Simulation summary

r²SCAN+D4 run on Na2O (Fm-3m) finished: volume = 13.8 Å³/atom; vs experiment: volume 14.25 Å³/atom (diffraction)
PBE run on Tl2O (R-3m) finished: lattice constant a = 3.624 Å, lattice constant c = 40.011 Å; vs experiment: a = 3.516, c = 37.84 Å (diffraction)
PBE0 run on MnP-type NiSi finished: lattice constant a = 5.094 Å, lattice constant b = 3.353 Å, lattice constant c = 5.506 Å; vs experiment: a = 5.173, b = 3.338, c = 5.605 Å (diffraction, on the paper's own axes)
PBEsol run on Fe2CoGa (F-43m) finished: formation energy = -0.15 eV/atom